Calculations on monoclinic ordered BBr<sub>0.5</sub>I<sub>2.5</sub> [Pm] (at 8 GPa) with TASK yield a calculated band-gap energy of 2.48 eV.
Experimentally, NbP (I41md) has a band gap of 0 eV (a metal, no gap). Calculations on NbP [Cmcm] with HSEsol yield a calculated band-gap energy of 0.00 eV.
With BLYP, we obtain for orthorhombic MoAu [Cmme] a calculated band-gap energy of 0.00 eV.
Calculations on orthorhombic NbPd<sub>2</sub> [Immm] with DFT (LDA) yield a calculated band-gap energy of 0.00 eV.
Calculations on tetragonal Na<sub>2</sub>CuSbS<sub>4</sub> [I-42m] with TASK yield a calculated band-gap energy of 1.38 eV.
Calculations on orthorhombic AsTe<sub>3</sub> [Pmmm] (in the unit cell of SbTe<sub>3</sub>) with DFT (PBEsol) yield a calculated band-gap energy of 0.00 eV.
Measurements on Hg0.25Cd0.75Te (alloy, F-43m) find an optical gap of 1.15 eV (film, electrodeposited as x = 0.72, annealed at 300 C with Hg loss, optical absorption). Calculations on tetragonal ordered Hg<sub>0.25</sub>Cd<sub>0.75</sub>Te [I-42m] with hybrid DFT (HSE06) yield a calculated band-gap energy of 1.09 eV.
Calculations on orthorhombic In<sub>3</sub>SbTe<sub>2</sub> [Immm] (at 0.5 GPa) with hybrid DFT (HSE06) yield a calculated band-gap energy of 0.00 eV.
Calculations on B2PAs [I-42d] with hybrid DFT (HSE06) yield a calculated band-gap energy of 1.88 eV.
When CaSnO3 (perovskite, Pnma) is measured, the optical gap is 4.44 eV. Calculations on post-perovskite CaSnO<sub>3</sub> with r²SCAN0 yield a calculated band-gap energy of 5.50 eV.
With DFT (PBEsol), we obtain for cubic CaMgZnAl [F-43m] a calculated band-gap energy of 0.00 eV.
Calculations on Sb2N4SeS3 [Cm] with r²SCAN+D3(BJ) yield a calculated band-gap energy of 0.00 eV.
When SnSe2 (CdI2 type, P-3m1) is measured, the band gap is 0.97 eV (single crystal, 300 K, indirect, forbidden transitions, optical absorption edge). Calculations on orthorhombic SnSe<sub>2</sub> [Fdd2] with DD-r²SCANH yield a calculated band-gap energy of 2.26 eV.
With hybrid DFT (HSE06), we obtain for cubic NbVW<sub>2</sub> [Fm-3m] a calculated band-gap energy of 0.00 eV.
Calculations on NaLiGa2S4 [I-4] with GAM yield a calculated band-gap energy of 3.05 eV.
Calculations on rhombohedral Cd<sub>2</sub>Zn<sub>2</sub>S<sub>3</sub>Te [R3m] (-2% isotropic strain within the (0001) plane) with DFT (PBEsol) yield a calculated band-gap energy of 0.00 eV.